rock-salt NaBr in Fm-3m, at 4.5 GPa
functional: PET-OMAD-S+D3(BJ) (machine-learned potential)
atomic volume: 21.5 A^3/atom
measured: NaBr (Fm-3m) at ambient pressure: volume 26.64 Å³/atom (diffraction)

orthorhombic SiSe2
functional: r2SCAN+D3(BJ)
atomic volume: 28.0 A^3/atom
measured: volume 28.28 Å³/atom (diffraction)

layered hexagonal AlN, started as P63/mmc
functional: AM05
atomic volume: 9.8 A^3/atom
measured: AlN (P63mc): volume 10.43 Å³/atom (diffraction)

AlGa2As3 in Imm2, orthorhombic, -1% biaxial strain in the (001) plane
functional: DFT (PBEsol)
atomic volume: 22.5 A^3/atom